{"compound": "rhombohedral Bi2GeTe4", "space_group": "R-3m", "method": "DFT (LDA)", "computed Eg [eV]": 0.46, "experiment": "band gap = 0.2 eV (0 K)"}
{"compound": "lithium-intercalated graphite (C6Li)", "system": "biaxial ε∥ = +3%, (0001) plane", "method": "DFT-PBEsol", "computed Eg [eV]": 0.00, "experiment": "unstrained C6Li (P6/mmm): band gap = 0 eV (a metal, no gap)"}
{"compound": "GaAl4P5", "space_group": "I-4m2", "system": "+1% biaxial strain in the (001) plane, other dimensions held", "method": "DFT-HSE06", "computed Eg [eV]": 2.30}
{"compound": "tetragonal AsGa4PSb2", "space_group": "I-4", "method": "HSE06@PBE", "computed Eg [eV]": 1.45}
{"compound": "trigonal Br2Pb", "space_group": "P-3m1", "method": "AM05", "computed Eg [eV]": 2.38, "experiment": "Br2Pb (Pnma): band gap = 4.1 eV (8 K, two-photon excitation spectroscopy)"}
{"compound": "LiSrGaP2", "space_group": "I-4m2", "system": "+2% uniaxial strain along [110]", "method": "HSE06@PBE", "computed Eg [eV]": 1.28}
{"compound": "orthorhombic SiTa", "space_group": "Cmmm", "method": "DFT-r2SCAN", "computed Eg [eV]": 0.00}
{"compound": "orthorhombic CNTi2", "space_group": "Pmm2", "system": "under uniaxial strain of +1.6% in the [010] direction", "method": "DFT-PBEsol", "computed Eg [eV]": 0.00}
{"compound": "AgNi3Al4", "space_group": "P4/mmm", "method": "DFT-r2SCAN", "computed Eg [eV]": 0.00}
{"compound": "monoclinic BaCaMg4P4", "space_group": "P2/m", "system": "biaxial ε∥ = +3%, (100) plane", "method": "HSE06@PBE", "computed Eg [eV]": 1.86}
{"compound": "InGaSe2", "space_group": "R3m", "method": "HSEsol", "computed Eg [eV]": 1.01}
{"compound": "WSe2", "system": "sheet, +3% uniaxial strain in its plane, at right angles to a shortest lattice vector", "method": "WC", "computed Eg [eV]": 0.00}
{"compound": "RbAu3Se2", "space_group": "P-3m1", "system": "+3.6% biaxial strain in the (0001) plane", "method": "HSE06@PBE", "computed Eg [eV]": 2.10}
{"compound": "rhombohedral Hf2N3Zr2", "space_group": "R3m", "method": "r2SCAN+rVV10", "computed Eg [eV]": 0.00}
{"compound": "monoclinic CdGeH2O4", "space_group": "Pm", "system": "biaxial ε∥ = -1%, (001) plane", "method": "revPBE", "computed Eg [eV]": 1.38}
{"compound": "PtPd2NiSi4", "space_group": "Pm", "method": "revPBE", "computed Eg [eV]": 0.00}
{"compound": "trigonal CdMg4O6Zn", "space_group": "P-3m1", "system": "under uniaxial strain of +2% in the [11-20] direction", "method": "HSE06@PBE", "computed Eg [eV]": 3.89}
{"compound": "monoclinic Cl4Hf", "space_group": "P2/c", "system": "under uniaxial strain of +2% in the [100] direction", "method": "PBE+D3(BJ)", "computed Eg [eV]": 3.94}
{"compound": "rhombohedral Ge2MgO6Zn", "space_group": "R3", "method": "GW (G0W0@PBE)", "computed Eg [eV]": 5.07}
{"compound": "MoS2", "system": "free-standing 2D crystal, at the lattice parameters of MoSe2", "method": "DFT-HSE06", "computed Eg [eV]": 1.22}
{"compound": "BaSc2ZrO6", "space_group": "R32", "method": "HSEsol", "computed Eg [eV]": 4.40}
{"compound": "2H-Si", "method": "DFT-PBE", "computed Eg [eV]": 0.47, "experiment": "band gap = 1.2 eV (4-layer polytype, optical transmission)"}
{"compound": "monoclinic Al3As6Ga2In", "space_group": "Pm", "system": "under +4.5% shear between [010] and [001]", "method": "DFT-PBE", "computed Eg [eV]": 0.68}
{"compound": "tetragonal AlNi6Pt", "space_group": "P4/mmm", "method": "revTPSS", "computed Eg [eV]": 0.00}